First-principles data

WMo3S4Se4 [P3m1], +2.4% biaxial strain in the (0001) plane
functional: PET-OMat-S+D3(BJ) (machine-learned potential)
volume: 19 Å³/atom

iridium monosilicide [F$\bar{4}$3m]
functional: PBEsol
volume: 19 Å³/atom
measured: IrSi (Pnma): volume 13.99 Å³/atom (diffraction)

GeTaCSn [P3m1]
functional: PBEsol
volume: 18 Å³/atom

SnSi$_{2}$Ge$_{3}$ [P3m1], at a pressure of 2 GPa
functional: PBEsol
volume: 23 Å³/atom

Ca2SeSO6 [Pmn21, #31], biaxially strained by +3.6% in the (001) plane
functional: PBE
volume: 15 Å³/atom

AlIn$_{3}$P$_{2}$As$_{2}$ [Pm]
functional: PET-OMAD-S (machine-learned potential)
volume: 25 Å³/atom

MgAl$_{2}$CSi [P3m1], at a pressure of 3 GPa
functional: r2SCAN
volume: 15 Å³/atom

InGaPSb [Pm]
functional: PET-OMAD-S (machine-learned potential)
volume: 27 Å³/atom

Pb2Sn2Se2TeS [P4/mmm]
functional: PBEsol
volume: 28 Å³/atom

Sc$_{2}$SeTe$_{2}$ [R$\bar{3}$m]
functional: PBE+D3(BJ)
volume: 26 Å³/atom

Co$_{2}$GeSi [P2$_{1}$]
functional: MACE-MPA-0 (machine-learned potential)
volume: 12 Å³/atom

zirconium hafnium nitride (ZrHfN$_{2}$) [P$\bar{6}$m2]
functional: AM05
volume: 12 Å³/atom